- osbornite (titanium(III) nitride), -2% biaxial strain in the (111) plane: HSE06 volume 9.1 A^3/atom; vs measured: unstrained TiN (Fm-3m): volume = 9.51 Å³/atom (diffraction)
- NaBrCl2 (space group P63/mmc): PBEsol+D4 CBM effective mass 0.61 m_e
- Mo₂NiGa intermetallic (space group F4̄3m): r²SCAN-L density of states within about 0.2 eV of the Fermi energy 0.938 states/eV per atom, Fermi velocity averaged over the Fermi surface 2.696 10⁵ m/s
- zirconium(IV) carbide (ZrC) (space group P6/mmm): revTPSS (remark: doubtful: it includes the strain energy of another functional's geometry) E_form -0.31 eV atom⁻¹; vs measured: ZrC (cubic, NaCl-type, Fm-3m): formation enthalpy = -202.1 kJ/mol
- MgZnCd5Te7 (space group Cm), at 3 GPa: PBEsol volume 31.1 A^3/atom
- Sc2RuIn (space group P4/mmm), at 1 GPa: PBEsol density of states within about 0.2 eV of the Fermi energy 0.359 states/eV per atom, Fermi velocity averaged over the Fermi surface 5.748 10⁵ m/s
- Ba₂ZrPbO₆ (barium zirconium lead oxide) (space group Fm3̄m): PBEsol static dielectric constant κ 50.5
- W5MoSi2 (space group P-4m2), on the lattice of V5MoSi2: HSE12s+SOC density of states within about 0.2 eV of the Fermi energy 0.287 states/eV per atom
- Ta₂VMo₂ intermetallic (space group R3̄m): PBEsol lowest Γ-point phonon frequency excluding acoustic modes (imaginary reported as negative) 155.1 cm^-1
- RbK2TlCl4 (space group P2/m): vdW-DF-cx volume 32.9 A^3/atom
- wurtzite carborundum, -1.2% uniaxial strain along [1-100]: LDA energy difference ΔE with respect to the unstrained lattice 2.341 meV/atom, uniaxial stress (+ tensile, − compressive) -5.949 GPa
- half-Heusler titanium cobalt antimonide, +1.5% biaxial strain in the (001) plane: PBEsol volume 16.7 A^3/atom
- RbLiHgTe (rubidium lithium mercury telluride) (space group F4̄3m): r²SCAN+D3(BJ) CBM effective mass 0.36 m_e
- Ca3MgCu2 (space group P4/mmm), -0.5% biaxial strain in the (100) plane: PET-OMat-S (machine-learned potential) volume 25.1 A^3/atom
- Pt₅Al intermetallic (space group Cmmm): r²SCAN+rVV10 (remark: doubtful: it includes the strain energy of another functional's geometry) E_form -0.48 eV atom⁻¹
- AlAs₄GaInV (space group Pm): PBEsol net spin moment 0.25 μB per atom
- Y₆Zn₃AlGa₂ intermetallic (space group Immm): HISS volume 22.9 A^3/atom
- Ag9Au (space group P4/mmm): r2SCAN lowest Γ-point phonon frequency excluding acoustic modes (imaginary reported as negative) 29.00 cm^-1
- Ni₃AuSn₂ intermetallic (space group P3̄m1): MS0 density of states within about 0.2 eV of the Fermi energy 0.392 states/eV per atom
- F₆InSbV (space group P3), -1% biaxial strain in the (0001) plane: HSE12s maximum local spin moment 2.416 μB
- AuAgSn intermetallic (space group P4/nmm): r2SCAN basal-plane resistivity due to electron-phonon scattering at 300 K 10.62 μΩ·cm, phonon-limited resistivity along the c axis at 300 K 13.44 μΩ·cm, electron-phonon coupling parameter 0.557, electron MFP at 300 K 9.287 nm
- Cs₂RbTlCl₄ (cesium rubidium thallium chloride) (space group I4/mmm), -2% uniaxial strain along [001]: PBEsol (remark: without LO-TO splitting) ω_max(Γ) 156 cm^-1
- rubidium hexachlorohafnate (Rb₂HfCl₆) (space group P3̄m1): PET-OMat-S (machine-learned potential) (remark: without LO-TO splitting) ω_max(Γ) 319 cm^-1
- PdZnSb₂ (palladium zinc antimonide) (space group P3̄m1): r2SCAN (ρλ)_ab 13.15 10⁻¹⁶ Ω m², c-axis resistivity–mean free path product 16.43 10⁻¹⁶ Ω m²
- LaPtSb (space group P63mc): N12 E_form -1.20 eV atom⁻¹
- B₃CHf₄ (space group P4/mmm): LAK E_form -0.56 eV atom⁻¹
- BAl3P3Sb (space group Amm2): SOGGA lowest Γ-point phonon frequency excluding acoustic modes (imaginary reported as negative) 76.58 cm^-1
- AlAuSSe (space group I2₁2₁2₁): HSE06 calculated band-gap energy 1.65 eV
- Ru5Cu3 (space group P-6m2): HSE06 (remark: doubtful: it includes the strain energy of another functional's geometry) E_form 0.09 eV atom⁻¹
- CsLaO₈Se₂ (space group P3̄m1): PBEsol bulk modulus K 18 GPa
- AsGaInN (space group Pmc2₁): PBEsol (remark: without LO-TO splitting) ω_max(Γ) 571 cm^-1
- Cl₂INa (space group C2/c), +2% biaxial strain in the (001) plane: HSE06 volume 32.9 A^3/atom